Relaxed structures from a DFT study of Cu on Mo's site in MoSe2 (P63/mmc)

They can include metastable forms and reference structures, such as a clean host or a free molecule. Learned potentials proposed many of the starting structures, and made any amorphous part.

A periodic cell (CuMo17Se36, charge -1), relaxed in DD-RSH-CAM:
54
Lattice="9.916 0 0 4.958 8.5875 0 0 0 13.0926" pbc="T T T"
Se 1.748 0.876 1.621
Se 4.96 0.943 1.611
Se 6.598 3.864 1.641
Se 4.963 6.713 1.646
Se 8.317 6.661 1.603
Se 11.524 6.66 1.594
Se 8.226 0.946 1.668
Se 3.28 3.84 1.66
Se 9.88 3.788 1.734
Cu 9.944 1.38 3.212
Mo 3.368 1.938 3.272
Mo 6.536 1.977 3.272
Mo 4.943 4.808 3.278
Mo 8.235 4.824 3.294
Mo 11.553 4.832 3.304
Mo 6.718 7.561 3.258
Mo 9.928 7.62 3.278
Mo 13.132 7.563 3.261
Se 1.688 0.925 4.842
Se 8.283 1.001 4.816
Se 4.967 0.945 4.932
Se 3.293 3.833 4.911
Se 6.591 3.855 4.921
Se 9.879 3.882 4.942
Se 4.963 6.73 4.887
Se 8.297 6.692 4.954
Se 11.544 6.7 4.968
Se 3.305 1.919 8.183
Se 6.611 1.92 8.184
Se 9.916 1.92 8.181
Se 4.957 4.784 8.182
Se 8.263 4.78 8.18
Se 11.565 4.779 8.178
Se 6.61 7.643 8.184
Se 9.916 7.646 8.185
Se 13.222 7.645 8.183
Mo 1.656 0.969 9.821
Mo 4.962 0.969 9.822
Mo 8.269 0.969 9.822
Mo 3.307 3.832 9.82
Mo 6.614 3.833 9.822
Mo 9.919 3.831 9.82
Mo 4.961 6.693 9.821
Mo 8.267 6.689 9.821
Mo 11.573 6.69 9.819
Se 3.305 1.92 11.459
Se 6.612 1.919 11.459
Se 9.917 1.92 11.46
Se 4.956 4.781 11.459
Se 8.265 4.778 11.461
Se 11.566 4.779 11.46
Se 6.612 7.642 11.458
Se 9.918 7.642 11.456
Se 13.22 7.643 11.459

A periodic cell (CuMo17Se36, charge +1), relaxed in DD-RSH-CAM with forces of up to 0.13 eV/Å left:
54
Lattice="9.916 0 0 4.958 8.5875 0 0 0 13.0926" pbc="T T T"
Se 8.31 6.67 1.531
Se 1.81 0.804 1.591
Se 4.998 0.927 1.58
Se 6.581 3.839 1.629
Se 4.939 6.673 1.62
Se 11.548 6.691 1.615
Se 8.292 1.006 1.669
Se 3.227 3.788 1.658
Se 9.846 3.93 1.659
Cu 10.027 1.553 3.184
Mo 3.379 1.835 3.248
Mo 6.719 7.476 3.247
Mo 6.549 1.947 3.264
Mo 4.924 4.767 3.266
Mo 11.473 4.835 3.288
Mo 8.155 4.896 3.284
Mo 9.908 7.636 3.265
Mo 13.195 7.613 3.254
Se 1.746 0.84 4.85
Se 8.337 1.049 4.808
Se 4.98 0.93 4.936
Se 3.236 3.774 4.877
Se 6.571 3.837 4.92
Se 4.945 6.689 4.89
Se 11.561 6.721 4.921
Se 9.847 3.995 4.957
Se 8.293 6.702 5.001
Se 3.304 1.912 8.168
Se 6.612 1.915 8.168
Se 9.917 1.915 8.168
Se 4.951 4.777 8.168
Se 8.257 4.776 8.169
Se 11.567 4.777 8.165
Se 6.607 7.639 8.171
Se 9.918 7.641 8.171
Se 13.22 7.642 8.167
Mo 1.655 0.964 9.806
Mo 4.962 0.965 9.804
Mo 8.27 0.966 9.805
Mo 3.305 3.826 9.803
Mo 6.61 3.828 9.805
Mo 9.918 3.828 9.802
Mo 4.958 6.689 9.804
Mo 8.266 6.688 9.803
Mo 11.574 6.688 9.803
Se 3.305 1.914 11.441
Se 6.611 1.915 11.44
Se 9.917 1.917 11.441
Se 4.951 4.777 11.44
Se 8.26 4.775 11.438
Se 11.565 4.776 11.441
Se 6.608 7.635 11.438
Se 9.919 7.638 11.436
Se 13.219 7.64 11.441

A periodic cell (CuMo17Se36, charge -2, net moment 3 μB), relaxed in DD-RSH-CAM:
54
Lattice="9.916 0 0 4.958 8.5875 0 0 0 13.0926" pbc="T T T"
Se 1.761 0.891 1.585
Se 4.967 0.936 1.589
Se 8.204 0.942 1.614
Se 4.95 6.693 1.649
Se 8.299 6.673 1.597
Se 11.545 6.692 1.609
Se 3.257 3.814 1.679
Se 6.622 3.831 1.659
Se 9.912 3.871 1.684
Cu 9.956 1.547 3.189
Mo 3.391 1.852 3.267
Mo 6.532 1.9 3.263
Mo 4.948 4.778 3.276
Mo 8.241 4.862 3.301
Mo 11.527 4.871 3.298
Mo 6.699 7.565 3.26
Mo 9.917 7.64 3.276
Mo 13.157 7.602 3.262
Se 1.712 0.931 4.89
Se 4.972 0.941 4.948
Se 8.267 0.988 4.852
Se 3.269 3.804 4.883
Se 6.608 3.816 4.902
Se 4.953 6.708 4.883
Se 11.561 6.724 4.947
Se 9.909 3.934 4.962
Se 8.281 6.711 4.961
Se 3.304 1.915 8.176
Se 6.612 1.915 8.177
Se 9.917 1.917 8.176
Se 4.955 4.779 8.175
Se 8.264 4.777 8.171
Se 11.566 4.778 8.17
Se 6.608 7.641 8.177
Se 9.916 7.643 8.179
Se 13.222 7.644 8.175
Mo 1.658 0.964 9.817
Mo 4.962 0.967 9.817
Mo 8.267 0.966 9.818
Mo 3.306 3.827 9.815
Mo 6.614 3.828 9.816
Mo 9.919 3.831 9.815
Mo 4.96 6.69 9.816
Mo 8.264 6.686 9.815
Mo 11.574 6.687 9.815
Se 3.305 1.916 11.458
Se 6.612 1.916 11.458
Se 9.917 1.918 11.457
Se 4.956 4.777 11.456
Se 8.264 4.775 11.458
Se 11.566 4.777 11.459
Se 6.61 7.639 11.456
Se 9.917 7.638 11.453
Se 13.221 7.64 11.457

A periodic cell (CuMo17Se36, net moment 1 μB), relaxed in DD-RSH-CAM with forces of up to 0.10 eV/Å left:
54
Lattice="9.916 0 0 4.958 8.5875 0 0 0 13.0926" pbc="T T T"
Se 1.796 0.836 1.541
Se 4.976 0.938 1.607
Se 8.204 0.93 1.555
Se 6.597 3.84 1.643
Se 4.947 6.654 1.611
Se 8.305 6.659 1.585
Se 11.548 6.675 1.624
Se 3.218 3.789 1.68
Se 9.889 3.875 1.685
Cu 9.992 1.546 3.102
Mo 6.67 7.543 3.23
Mo 13.201 7.614 3.237
Mo 3.353 1.839 3.269
Mo 6.566 1.924 3.251
Mo 4.92 4.763 3.271
Mo 11.49 4.848 3.328
Mo 8.213 4.851 3.302
Mo 9.922 7.64 3.273
Se 8.338 1.039 4.814
Se 1.706 0.901 4.862
Se 4.992 0.947 4.917
Se 3.25 3.782 4.901
Se 6.584 3.824 4.911
Se 4.953 6.69 4.881
Se 11.589 6.755 4.927
Se 9.891 3.997 4.998
Se 8.266 6.716 4.96
Se 3.304 1.911 8.168
Se 6.612 1.914 8.169
Se 9.917 1.915 8.171
Se 4.954 4.777 8.168
Se 8.261 4.777 8.168
Se 11.566 4.778 8.165
Se 6.608 7.641 8.172
Se 9.916 7.641 8.171
Se 13.222 7.643 8.169
Mo 1.657 0.964 9.809
Mo 4.963 0.966 9.805
Mo 8.268 0.966 9.808
Mo 3.306 3.826 9.802
Mo 6.612 3.827 9.805
Mo 9.919 3.829 9.805
Mo 4.959 6.688 9.805
Mo 8.265 6.687 9.805
Mo 11.574 6.688 9.804
Se 3.308 1.917 11.442
Se 6.61 1.916 11.443
Se 9.917 1.917 11.445
Se 4.953 4.775 11.441
Se 8.262 4.776 11.442
Se 11.568 4.777 11.442
Se 6.609 7.635 11.442
Se 9.918 7.638 11.44
Se 13.22 7.638 11.443

A periodic cell (CuMo17Se36, charge +1, net moment 4 μB), relaxed in HSE06 with forces of up to 0.15 eV/Å left:
54
Lattice="9.916 0 0 4.958 8.5875 0 0 0 13.0926" pbc="T T T"
Se 1.74 0.916 1.611
Se 4.956 0.933 1.597
Se 8.192 0.948 1.62
Se 3.307 3.833 1.626
Se 6.596 3.838 1.622
Se 4.968 6.731 1.633
Se 8.297 6.675 1.57
Se 11.55 6.675 1.595
Se 9.897 3.766 1.728
Cu 9.928 1.553 3.235
Mo 3.362 1.909 3.256
Mo 6.536 1.921 3.26
Mo 4.95 4.802 3.258
Mo 8.21 4.846 3.266
Mo 11.594 4.825 3.266
Mo 6.704 7.612 3.257
Mo 9.914 7.612 3.26
Mo 13.157 7.634 3.252
Se 9.896 3.805 4.83
Se 1.719 0.923 4.884
Se 4.955 0.933 4.92
Se 8.197 0.957 4.892
Se 3.311 3.831 4.895
Se 6.591 3.837 4.9
Se 4.966 6.734 4.879
Se 11.557 6.687 4.925
Se 8.294 6.683 4.951
Se 3.305 1.915 8.171
Se 6.611 1.915 8.17
Se 9.917 1.912 8.17
Se 4.958 4.779 8.171
Se 8.265 4.775 8.169
Se 11.568 4.775 8.168
Se 6.612 7.64 8.171
Se 9.917 7.64 8.172
Se 13.221 7.641 8.169
Mo 1.657 0.964 9.806
Mo 4.963 0.966 9.805
Mo 8.268 0.964 9.805
Mo 3.309 3.828 9.805
Mo 6.615 3.828 9.804
Mo 9.921 3.824 9.804
Mo 4.962 6.691 9.805
Mo 8.268 6.687 9.804
Mo 11.574 6.688 9.805
Se 3.306 1.916 11.44
Se 6.611 1.916 11.44
Se 9.916 1.914 11.44
Se 4.958 4.779 11.438
Se 8.266 4.774 11.44
Se 11.566 4.775 11.44
Se 6.612 7.639 11.44
Se 9.918 7.639 11.437
Se 13.22 7.64 11.44

A periodic cell (CuMo17Se36, charge -2, net moment 3 μB), relaxed in HSE06 with forces of up to 0.12 eV/Å left:
54
Lattice="9.916 0 0 4.958 8.5875 0 0 0 13.0926" pbc="T T T"
Se 1.781 0.889 1.586
Se 4.989 0.924 1.562
Se 8.198 0.949 1.612
Se 4.955 6.685 1.645
Se 8.304 6.663 1.615
Se 11.55 6.691 1.611
Se 3.24 3.807 1.687
Se 6.611 3.839 1.66
Se 9.9 3.829 1.723
Cu 9.96 1.534 3.16
Mo 3.419 1.826 3.262
Mo 6.513 1.911 3.264
Mo 4.94 4.774 3.276
Mo 8.222 4.847 3.312
Mo 11.52 4.879 3.307
Mo 6.689 7.589 3.253
Mo 9.933 7.649 3.278
Mo 13.171 7.616 3.256
Se 8.276 1.007 4.831
Se 1.705 0.945 4.864
Se 3.257 3.793 4.878
Se 6.59 3.824 4.911
Se 4.957 6.706 4.878
Se 8.277 6.717 4.946
Se 11.573 6.737 4.948
Se 4.985 0.933 4.974
Se 9.9 3.943 4.977
Se 3.305 1.915 8.177
Se 6.613 1.916 8.178
Se 9.917 1.917 8.178
Se 4.955 4.78 8.176
Se 8.264 4.777 8.172
Se 11.567 4.778 8.171
Se 6.609 7.642 8.177
Se 9.916 7.642 8.18
Se 13.222 7.645 8.176
Mo 1.658 0.964 9.818
Mo 4.962 0.967 9.818
Mo 8.268 0.966 9.818
Mo 3.306 3.828 9.816
Mo 6.613 3.829 9.816
Mo 9.919 3.831 9.815
Mo 4.96 6.69 9.816
Mo 8.264 6.686 9.815
Mo 11.574 6.687 9.816
Se 3.305 1.916 11.457
Se 6.613 1.917 11.456
Se 9.918 1.919 11.457
Se 4.955 4.778 11.456
Se 8.264 4.776 11.457
Se 11.566 4.777 11.458
Se 6.611 7.638 11.456
Se 9.916 7.637 11.452
Se 13.221 7.641 11.456

A periodic cell (CuMo17Se36, charge -3, net moment 2 μB), relaxed in HSE06 with forces of up to 0.15 eV/Å left:
54
Lattice="9.916 0 0 4.958 8.5875 0 0 0 13.0926" pbc="T T T"
Se 1.751 0.904 1.608
Se 4.976 0.932 1.571
Se 8.206 0.944 1.635
Se 8.305 6.668 1.609
Se 11.543 6.697 1.584
Se 3.264 3.817 1.676
Se 6.611 3.84 1.655
Se 9.914 3.82 1.711
Se 4.958 6.705 1.658
Cu 9.942 1.528 3.207
Mo 3.414 1.859 3.267
Mo 6.512 1.908 3.267
Mo 4.943 4.784 3.275
Mo 8.234 4.846 3.297
Mo 11.545 4.903 3.292
Mo 6.707 7.588 3.262
Mo 9.931 7.634 3.276
Mo 13.133 7.601 3.265
Se 1.707 0.94 4.88
Se 8.252 0.979 4.852
Se 3.271 3.809 4.88
Se 6.598 3.83 4.904
Se 9.909 3.892 4.937
Se 4.96 6.716 4.878
Se 8.29 6.702 4.948
Se 4.976 0.937 4.967
Se 11.556 6.723 4.971
Se 3.305 1.917 8.172
Se 6.612 1.916 8.174
Se 9.917 1.919 8.173
Se 4.957 4.781 8.171
Se 8.265 4.777 8.166
Se 11.565 4.777 8.165
Se 6.609 7.641 8.172
Se 9.915 7.643 8.176
Se 13.222 7.645 8.172
Mo 1.659 0.964 9.814
Mo 4.962 0.967 9.816
Mo 8.268 0.967 9.816
Mo 3.305 3.829 9.814
Mo 6.614 3.828 9.814
Mo 9.918 3.833 9.814
Mo 4.961 6.69 9.815
Mo 8.264 6.684 9.814
Mo 11.574 6.685 9.813
Se 3.304 1.917 11.458
Se 6.614 1.916 11.458
Se 9.919 1.918 11.456
Se 4.957 4.779 11.457
Se 8.265 4.775 11.46
Se 11.565 4.777 11.46
Se 6.612 7.641 11.457
Se 9.917 7.637 11.452
Se 13.221 7.642 11.456

A periodic cell (CuMo17Se36, charge +1), relaxed in DD-RSH-CAM with forces of up to 0.11 eV/Å left:
54
Lattice="9.916 0 0 4.958 8.5875 0 0 0 13.0926" pbc="T T T"
Se 1.807 0.816 1.545
Se 4.988 0.933 1.592
Se 8.259 0.991 1.623
Se 6.576 3.844 1.634
Se 4.954 6.675 1.614
Se 8.318 6.652 1.553
Se 11.551 6.694 1.594
Se 3.223 3.788 1.655
Se 9.862 3.855 1.719
Cu 10.032 1.524 3.162
Mo 6.7 7.517 3.234
Mo 13.191 7.621 3.242
Mo 3.364 1.839 3.251
Mo 6.551 1.933 3.263
Mo 4.908 4.77 3.261
Mo 8.174 4.87 3.294
Mo 11.507 4.859 3.295
Mo 9.926 7.631 3.264
Se 8.32 1.045 4.839
Se 1.734 0.864 4.875
Se 4.979 0.936 4.925
Se 3.241 3.78 4.883
Se 6.558 3.839 4.915
Se 9.854 3.978 4.94
Se 4.957 6.699 4.873
Se 11.577 6.745 4.939
Se 8.288 6.709 4.979
Se 3.303 1.912 8.169
Se 6.61 1.915 8.17
Se 9.917 1.913 8.171
Se 4.953 4.777 8.169
Se 8.26 4.776 8.17
Se 11.565 4.778 8.167
Se 6.608 7.639 8.172
Se 9.916 7.643 8.173
Se 13.221 7.643 8.17
Mo 1.656 0.963 9.808
Mo 4.961 0.967 9.806
Mo 8.269 0.967 9.808
Mo 3.305 3.827 9.803
Mo 6.611 3.828 9.805
Mo 9.918 3.827 9.804
Mo 4.959 6.689 9.806
Mo 8.265 6.689 9.805
Mo 11.573 6.69 9.805
Se 3.305 1.917 11.441
Se 6.61 1.917 11.442
Se 9.917 1.917 11.443
Se 4.952 4.776 11.44
Se 8.261 4.775 11.44
Se 11.565 4.777 11.441
Se 6.609 7.635 11.44
Se 9.917 7.64 11.438
Se 13.219 7.641 11.442

A periodic cell (CuMo17Se36, charge -2, net moment 3 μB), relaxed in DD-RSH-CAM:
54
Lattice="9.916 0 0 4.958 8.5875 0 0 0 13.0926" pbc="T T T"
Se 1.789 0.885 1.566
Se 4.987 0.925 1.566
Se 8.185 0.937 1.584
Se 4.953 6.689 1.647
Se 8.31 6.653 1.612
Se 11.545 6.684 1.611
Se 3.237 3.809 1.694
Se 6.615 3.841 1.662
Se 9.901 3.831 1.728
Cu 9.955 1.527 3.139
Mo 6.702 7.583 3.25
Mo 3.422 1.822 3.261
Mo 6.519 1.906 3.259
Mo 4.942 4.777 3.278
Mo 8.224 4.85 3.322
Mo 11.517 4.882 3.318
Mo 9.931 7.645 3.28
Mo 13.159 7.612 3.254
Se 8.279 1.01 4.836
Se 1.701 0.953 4.859
Se 3.26 3.793 4.88
Se 6.588 3.818 4.914
Se 4.957 6.714 4.874
Se 4.989 0.936 4.97
Se 9.902 3.961 5.001
Se 8.277 6.722 4.955
Se 11.572 6.742 4.954
Se 3.305 1.915 8.177
Se 6.613 1.916 8.178
Se 9.917 1.916 8.178
Se 4.954 4.78 8.175
Se 8.263 4.777 8.171
Se 11.567 4.778 8.171
Se 6.608 7.643 8.177
Se 9.916 7.642 8.179
Se 13.222 7.646 8.176
Mo 1.658 0.965 9.819
Mo 4.962 0.967 9.818
Mo 8.268 0.966 9.819
Mo 3.306 3.828 9.816
Mo 6.613 3.829 9.816
Mo 9.919 3.831 9.814
Mo 4.96 6.69 9.816
Mo 8.264 6.686 9.815
Mo 11.574 6.687 9.816
Se 3.306 1.917 11.458
Se 6.612 1.918 11.458
Se 9.918 1.919 11.458
Se 4.955 4.778 11.456
Se 8.264 4.775 11.458
Se 11.565 4.776 11.459
Se 6.611 7.638 11.456
Se 9.916 7.637 11.453
Se 13.221 7.641 11.457

A periodic cell (CuMo17Se36, charge -3, net moment 2 μB), relaxed in DD-RSH-CAM with forces of up to 0.15 eV/Å left:
54
Lattice="9.916 0 0 4.958 8.5875 0 0 0 13.0926" pbc="T T T"
Se 1.774 0.887 1.562
Se 4.973 0.938 1.576
Se 8.171 0.914 1.573
Se 8.322 6.651 1.61
Se 11.528 6.676 1.585
Se 3.259 3.827 1.681
Se 6.622 3.85 1.666
Se 4.96 6.711 1.663
Se 9.914 3.777 1.778
Cu 9.933 1.454 3.137
Mo 3.409 1.864 3.26
Mo 6.513 1.904 3.258
Mo 4.943 4.789 3.278
Mo 8.252 4.856 3.326
Mo 11.546 4.901 3.318
Mo 6.728 7.593 3.252
Mo 9.934 7.637 3.281
Mo 13.11 7.588 3.256
Se 8.268 0.988 4.842
Se 1.681 0.959 4.858
Se 3.281 3.809 4.889
Se 6.594 3.826 4.907
Se 4.963 6.73 4.863
Se 4.976 0.95 4.958
Se 9.909 3.933 5
Se 8.289 6.724 4.961
Se 11.555 6.737 4.984
Se 3.305 1.918 8.174
Se 6.613 1.917 8.174
Se 9.917 1.918 8.174
Se 4.957 4.782 8.169
Se 8.265 4.778 8.165
Se 11.565 4.779 8.164
Se 6.608 7.644 8.174
Se 9.916 7.644 8.176
Se 13.224 7.647 8.172
Mo 1.658 0.966 9.816
Mo 4.963 0.969 9.817
Mo 8.266 0.968 9.818
Mo 3.306 3.831 9.815
Mo 6.613 3.83 9.814
Mo 9.919 3.833 9.812
Mo 4.961 6.69 9.815
Mo 8.265 6.686 9.814
Mo 11.574 6.687 9.812
Se 3.306 1.92 11.458
Se 6.613 1.919 11.46
Se 9.918 1.92 11.457
Se 4.957 4.779 11.458
Se 8.265 4.775 11.459
Se 11.565 4.778 11.459
Se 6.612 7.64 11.456
Se 9.917 7.638 11.453
Se 13.221 7.642 11.457
